{"compound": "RuNiGe4", "space_group": "R-3m", "method": "PBEsol", "volume [Å³ per atom]": 16}
{"compound": "In2O3", "space_group": "P-3m1", "method": "MACE-MPA-0 (machine-learned potential)", "volume [Å³ per atom]": 13, "measured": "In2O3 (R-3c): volume = 12.61 Å³/atom (diffraction)"}
{"compound": "SnTiBiNaO6", "space_group": "#146", "method": "PET-OMat-S (machine-learned potential)", "volume [Å³ per atom]": 13}
{"compound": "PbSrSn2O6", "space_group": "P-6m2", "system": "at 1.5 GPa", "method": "r2SCAN", "volume [Å³ per atom]": 15}
{"compound": "Li2Fe3NbO8", "space_group": "R-3m", "method": "PBE", "remark": "not the ground state", "volume [Å³ per atom]": 11}
{"compound": "ordered Ge0.75Si0.25", "space_group": "#115", "system": "uniaxial [100] strain of -1.5%", "method": "GFN1-xTB (tight binding)", "volume [Å³ per atom]": 24}
{"compound": "MoCrN2", "space_group": "#156", "system": "ordering with P3m1 symmetry, 12% of pairs unlike", "method": "MACE-MPA-0 (machine-learned potential)", "volume [Å³ per atom]": 9}
{"compound": "Al2Ga2PAs3", "space_group": "#115", "method": "PET-OMAD-S (machine-learned potential)", "volume [Å³ per atom]": 22}
{"compound": "Pb3HgSe4", "space_group": "R3m", "method": "LDA", "volume [Å³ per atom]": 33}
{"compound": "AuCu3-type In3Y", "space_group": "#221", "method": "PBEsol", "volume [Å³ per atom]": 24, "measured": "volume = 24.33 Å³/atom (diffraction)"}
{"compound": "Pb2ZrTiO6", "space_group": "P4mm", "method": "PET-OMat-S (machine-learned potential)", "volume [Å³ per atom]": 14}
{"compound": "ZrLi8O6", "space_group": "#148", "method": "SevenNet-0 (machine-learned potential)", "volume [Å³ per atom]": 9}